CsCl-type MgPd in Pm-3m, +3% uniaxial strain along [001], other dimensions held by LAK (remark: doubtful) -> average Fermi velocity 6.508 10⁵ m/s, strain energy 3.128 meV/atom
magnesium germanium nitride in #156, at 4 gigapascals by DFT-PBEsol (remark: doubtful) -> distance from nitrogen to the closest atom in its first coordination shell 1.751 Å
Ni2Cu2N in #123 by DFT-PBE (remark: doubtful) -> average DOS within approximately ±0.2 eV of the Fermi level 0.618 states/eV per atom, near-E_F spin polarization -38.63 %
CdV2O6 in Fm-3m, at 10 GPa by DFT (LDA) -> average volume per atom 10.6 Å³ per atom; vs experiment: CdV2O6 (C2/m) at ambient pressure: volume = 12.01 Å³/atom (diffraction)